Computed values

## W2MoS5Se (space group #8), 2D sheet, 1L
r2SCAN+D3(BJ) results
E_form: -0.88 eV atom⁻¹

## V2Mo8Ge3Si3 (space group C2)
PBE results
E_form: -0.33 eV atom⁻¹

## Cu5NiAl2 (space group #224)
LDA results
remark: doubtful: it includes the strain energy of another functional's geometry
E_form: -0.21 eV atom⁻¹

## Sr2TiSnO6 (space group #225)
r2SCAN results
remark: doubtful: it includes the strain energy of another functional's geometry
E_form: -2.99 eV atom⁻¹

## BiSbSe2Te (space group R3m), sheet, 1 layer
optB86b-vdW results
remark: doubtful: it includes the strain energy of another functional's geometry
E_form: -0.17 eV atom⁻¹

## BiSbGa2Te6 (space group #6)
PBE+D3(BJ) results
E_form: -0.17 eV atom⁻¹

## InGa2Al2P5 (space group Imm2)
LDA results
E_form: -0.44 eV atom⁻¹

## Pb4SnSeTe2S2 (space group #44)
PBE results
E_form: -0.42 eV atom⁻¹

## BeAl2O4 (space group P21/m)
LDA results
E_form: -3.22 eV atom⁻¹
measured: BeAl2O4 (Pnma): formation enthalpy = -2301 kJ/mol, or -3.407 eV/atom (298 K, Kubaschewski's thermochemical tables)

## Cs2Au2I3Cl3 (space group #42)
MACE-MPA-0+D3(BJ) (machine-learned potential) results
E_form: -1.09 eV atom⁻¹

## Ta3MoSe5S3, sheet
PBE results
remark: doubtful: it includes the strain energy of another functional's geometry
E_form: -0.85 eV atom⁻¹

## Ge2Bi2Te5 (space group #8)
PBE results
remark: doubtful: it includes the strain energy of another functional's geometry
E_form: -0.10 eV atom⁻¹
measured: Ge2Bi2Te5 (P-3m1): formation enthalpy = -0.2418 eV/atom (powder, 298 K, EMF of concentration cells)

## Ni2Cu3 (space group #12)
PBEsol results
E_form: 0.02 eV atom⁻¹

## Cs2CaZnBr6 (space group #225)
PBE results
E_form: -1.67 eV atom⁻¹

## Bi2O3 (space group #167)
r2SCAN results
remark: doubtful: it includes the strain energy of another functional's geometry
E_form: -1.31 eV atom⁻¹
measured: Bi2O3 (P21/c): formation enthalpy = -573.9 kJ/mol, or -1.19 eV/atom

## Ti2VC3 (space group Immm)
PET-OMat-S (machine-learned potential) results
E_form: -0.75 eV atom⁻¹

## ZrTiSi2 (space group Pmn21)
SevenNet-0 (machine-learned potential) results
E_form: -0.86 eV atom⁻¹

## orthorhombic perovskite BaPbO3
LDA results
E_form: -2.06 eV atom⁻¹

## NbSSe (space group #186)
PBE+D3(BJ) results
E_form: -1.01 eV atom⁻¹

## CoCu2 (space group #12)
r2SCAN results
remark: doubtful: it includes the strain energy of another functional's geometry
E_form: 0.13 eV atom⁻¹

## Ga6PN5 (space group #157)
r2SCAN results
E_form: -0.51 eV atom⁻¹

## hexagonal La2O3 (space group #164)
PBE+D4 results
remark: doubtful: it includes the strain energy of another functional's geometry
E_form: -3.58 eV atom⁻¹
measured: formation enthalpy = -428.5 kcal/mol, or -3.716 eV/atom (298 K)

## In3GaO6 (space group #146)
MACE-MPA-0 (machine-learned potential) results
E_form: -1.77 eV atom⁻¹

## In3Ga3AsSb5 (space group Cm)
r2SCAN results
E_form: -0.24 eV atom⁻¹